DFT results

crystal; symmetry; method; calculated direct band gap [eV]; lab value
orthorhombic BiKO6Ti2; Pmm2, #25; DFT-PBEsol; 2.943; K0.5Bi0.5TiO3 (alloy, P4mm): optical gap = 3.01 eV (ceramic, direct, (αhν)^2 plot, UV-visible Tauc plot)
tetragonal AlIn2P2Sb; I-4m2, #119; DFT-PBEsol; 0.182; -
cubic perovskite CsCaBr3; Pm-3m; PBEsol0; 6.396; -
wurtzite InP; P63mc, #186; DFT-PBE; 0.498; InP (P63mc): band gap = 1.42 eV (nanostructure, 300 K, photoluminescence)